Calculated properties

Ge4HfNb4Ti2Zr (space group Amm2, #38), at 16 GPa | r2SCAN | volume 16.2 Å³ per atom
Al2Ga2NP3 (space group Cm, #8) | HSE06 | volume 17.5 Å³ per atom
MoNbSi (space group Pnma, #62) | r2SCAN | volume 15.5 Å³ per atom
Au2Pd (space group C2/m, #12) | MACE-MPA-0 (machine-learned potential) | volume 17.1 Å³ per atom
Ni2AgAl5 (space group Imm2) | r2SCAN | volume 13.9 Å³ per atom
GePb4S5 (space group I4, #79) | PBEsol | volume 24.7 Å³ per atom
Cl6NS2Sb (space group Immm, #71), at 2 GPa | HSE06+D3 | volume 23.9 Å³ per atom [experiment: Cl6NS2Sb (Immm) at ambient pressure: volume 26.22 Å³/atom (diffraction)]
Mo2SSe7W2 (space group P3m1, #156), +1.5% biaxial strain in the (0001) plane | r²SCAN+rVV10 | volume 20.9 Å³ per atom
Fe3Sn (space group P63/mmc), +0.5% biaxial strain in the (10-10) plane | HSE06 (remark: doubtful: the cells may differ in a second way, such as a distortion that only some of them made, so their differences needn't come from the stated change) | volume 14.8 Å³ per atom [experiment: unstrained Fe3Sn (P63/mmc): volume 13.98 Å³/atom (diffraction)]
Al3Co2Ni3 (space group P4/mmm, #123) | PBEsol | volume 11.2 Å³ per atom
Cr3Si-type Mo3Pt, -2% biaxial strain in the (001) plane | r2SCAN | volume 15.1 Å³ per atom [experiment: unstrained Mo3Pt (Pm-3n): volume 15.50 Å³/atom (diffraction)]
IrMnNiTi (space group P42/mmc, #131) | r2SCAN | volume 13.5 Å³ per atom
HfIn3Sc3Se8 (space group R-3m, #166) | BEEF-vdW | volume 27.9 Å³ per atom
CsHg2Sb2Tl (space group P-3m1, #164) | PBEsol | volume 34.4 Å³ per atom
Si2AsP (space group Amm2) | r2SCAN | volume 17.2 Å³ per atom
WMo3S4Se2Te2 (space group P3m1), P3m1 order with 0% unlike pairs | rev-vdW-DF2 | volume 20.3 Å³ per atom